We ran LDA on hexagonal tripotassium phosphide (K$_{3}$P) (No. 194) and found that its theoretical bandgap energy is 0.26 eV. We ran DD-PBE0 on Cs5AgO2Te (P4/mmm) and found that its theoretical bandgap energy is 3.24 eV. We ran GGA-PBEsol on tetragonal MgP$_{2}$ (No. 98) (remark: doubtful) and found that its relative permittivity ε$_{r}$ (electronic contribution, averaged over directions) is 9.140 and its mean long-wavelength refractive index is 3.023. We ran GGA-PBEsol on TiRh2Zn (Fm-3m) and found that its density of states within about 0.2 eV of the Fermi energy is 0.155 states/eV per atom, its average band velocity magnitude at E$_{F}$ is 4.530 10⁵ m/s, its Drude ħω_p (rms average over x, y and z) is 2.444 eV and its directionally averaged resistivity–mean free path product is 43.52 10⁻¹⁶ Ω m². When rhombohedral RuNiSn$_{4}$ (No. 166) is calculated with GGA-PBEsol, the bulk modulus is 107 GPa. We ran PET-MAD-S 1.6 (machine-learned potential) on Ra2AuInO4 (P4/mmm) (remark: without LO-TO splitting) and found that its top zone-centre optical mode is 583 cm-1. When Cs2SnCd2Te4 (C2/m) is calculated with GGA-PBEsol, the theoretical bandgap energy is 0.90 eV. When orthorhombic Sn$_{3}$PbSi$_{2}$ (No. 44) (biaxial ε$_{∥}$ = +1.2%, (100) plane) is calculated with GGA-PBEsol, the V/N is 30.8 Å³ per atom. When cubic W$_{6}$PtGa (No. 200) is calculated with PET-OMat-S (machine-learned potential), the aggregate compressional wave velocity V$_{P}$ is 4.697 km/s, the transverse acoustic velocity v$_{T}$ in polycrystalline form is 2.400 km/s and the Debye temperature from elastic constants is 318.7 K. We ran HSE12 on tetragonal Ta$_{5}$W$_{3}$ (No. 123) and found that its density of states within about 0.2 eV of the Fermi energy is 0.666 states/eV per atom. We ran WC on cubic Pd$_{3}$In (No. 221) (uniaxial [110] strain of -0.8%) and found that its density of states within about 0.2 eV of the Fermi energy is 0.803 states/eV per atom, its average band velocity magnitude at E$_{F}$ is 3.542 10⁵ m/s, its ΔE vs. the undeformed cell is 0.374 meV/atom and its uniaxial stress (tension positive) is -1.096 GPa. We ran PBEsol+D3(BJ) on In3GaS4Te2 (Cm) (remark: doubtful: it includes the strain energy of another functional's geometry) and found that its E$_{form}$ is -0.42 eV per atom. We ran r²SCAN on trigonal MgAu$_{2}$ZnAl (No. 156) and found that its resistivity ρ at 300 K is 8.2 uOhm cm. When tetragonal ScRhPd$_{2}$ (No. 123) is calculated with r²SCAN, the V/N is 15.4 Å³ per atom. When tetragonal CuAl$_{3}$P$_{2}$Se$_{2}$ (No. 115) is calculated with GGA-PBEsol, the V/N is 20.9 Å³ per atom. We ran GGA-PBEsol on hexagonal BaAu$_{5}$ (No. 191) and found that its V/N is 21.4 Å³ per atom. Measurements on it find a volume of 21.23 Å³/atom (diffraction). When monoclinic Sr$_{2}$P$_{2}$O$_{2}$S$_{3}$ (No. 12) is calculated with MACE-MPA-0 (machine-learned potential), the E$_{form}$ is -1.52 eV per atom. When monoclinic InGaAl4N6 (Cm) is calculated with r²SCAN, the a is 11.71 Å, the unit cell dimension b is 3.180 Å, the unit-cell edge length c is 7.570 Å, the mass density is 4.591 g/cm^3, the average distance from each atom to its closest neighbor is 1.910 Å and the β angle of the conventional unit cell is 104.8 degrees. We ran PBEsol+DMFT on VSeBr (P21/m) (at 6 GPa) and found that its maximum long-time d-shell magnetic moment in the paramagnetic phase is 1.813 Bohr magnetons and its maximum short-time (τ = 0) d-shell moment is 2.369 Bohr magnetons. We ran evGW0@r²SCAN on chalcopyrite lithium indium disulfide and found that its theoretical minimum direct energy gap is 3.975 eV. Measurements on LiInS2 (Pna21) find a band gap of 3.59 eV (298 K). When tetragonal Au$_{2}$AgCuIn$_{2}$ (No. 115) is calculated with r²SCAN+rVV10, the E$_{form}$ is -0.04 eV per atom. We ran r²SCAN on tetragonal MgBeHg$_{2}$S$_{4}$ (No. 121) and found that its lowest zone-center optical phonon frequency (negative if imaginary) is 41.25 cm-1, its relative permittivity ε$_{r}$ (electronic contribution, averaged over directions) is 6.232 and its mean long-wavelength refractive index is 2.496. We ran vdW-DF3-opt1 on hexagonal strontium monotelluride (SrTe) (No. 194) and found that its V/N is 36.6 Å³ per atom. We ran GGA-PBEsol on rhombohedral KNaSn$_{2}$Cl$_{6}$ (No. 146) and found that its E$_{form}$ is -1.41 eV per atom. When hexagonal V$_{4}$AuSiC$_{2}$ (No. 187) is calculated with r²SCAN+SOC, the theoretical bandgap energy is 0.00 eV. We ran GGA-PBEsol on RbKP2F8 (C2) and found that its bulk modulus is 14 GPa. When orthorhombic Sc$_{3}$NiCu$_{2}$ (No. 65) (biaxial ε$_{∥}$ = -1.5%, (001) plane) is calculated with AM05, the density of states within about 0.2 eV of the Fermi energy is 0.697 states/eV per atom. We ran r²SCAN on rhombohedral ZnSiSe$_{3}$ (No. 148) and found that its average electron effective mass is 0.13 m₀. We ran GGA-PBEsol on Ge3Si6C (R3m) and found that its V/N is 18.8 Å³ per atom. When InAlBAs3 (Pmn21) is calculated with GGA-PBEsol (remark: without LO-TO splitting), the top zone-centre optical mode is 588 cm-1. We ran PET-OMat-S (machine-learned potential) on hexagonal Mg$_{4}$Te$_{3}$Se (No. 186) and found that its average lattice thermal conductivity at room temperature is 7.258 W/(m K), its lattice thermal conductivity κ$_{⊥}$ (normal to c) at room temperature is 6.729 W/(m K), its lattice thermal conductivity κ$_{L}$ along c at room temperature is 8.315 W/(m K) and its lattice thermal conductivity (κ$_{xx}$ + κ$_{yy}$ + κ$_{zz}$)/3 at room temperature with one isotope per element is 7.515 W/(m K). We ran LAK on monoclinic PbTiAlSnO$_{6}$ (No. 6) (remark: doubtful: it includes the strain energy of another functional's geometry) and found that its ΔE$_{mix}$ vs. Amm2 PbTi$_{2}$SnO$_{6}$ and Amm2 PbAl$_{2}$SnO$_{6}$ is 79.92 meV/atom.